Computed values

Within PBE+D3(BJ), a sheet of HfVSe4 (P2/m) (1 layer) is found to have an energy of formation of -0.84 eV/atom. Sn3HfCa4O12 (P-1) was studied in LDA, where its energy of formation equals -2.97 eV/atom. Within r²SCAN+rVV10, Mo2WTaSi8 (Cmm2) (remark: doubtful: it includes the strain energy of another functional's geometry) is found to have an energy of formation of -0.41 eV/atom. Within PET-MAD-S 1.6 (machine-learned potential), AlB5P5N (P31m) is found to have an energy of formation of -0.36 eV/atom. Within MACE-MPA-0 (machine-learned potential), TiCu2LiNaSe4 (P-42m) is found to have an energy of formation of -0.88 eV/atom. In experiments on GaN (P63mc), the formation enthalpy is -160 kJ/mol. beta-GaN was studied in GGA-PBEsol, where its energy of formation equals -0.60 eV/atom. In the lab, Pd3Ti (P63/mmc) shows a formation enthalpy of -260 kJ/mol, or -0.6737 eV/atom (powder, direct synthesis calorimetry). Within GGA-PBEsol, L12 Pd3Ti is found to have an energy of formation of -0.67 eV/atom. Experiment gives BN (F-43m) a formation enthalpy of -266.9 kJ/mol (powder, 298.15 K, fluorine bomb calorimetry). c-BN was studied in GGA-PBEsol, where its energy of formation equals -1.39 eV/atom.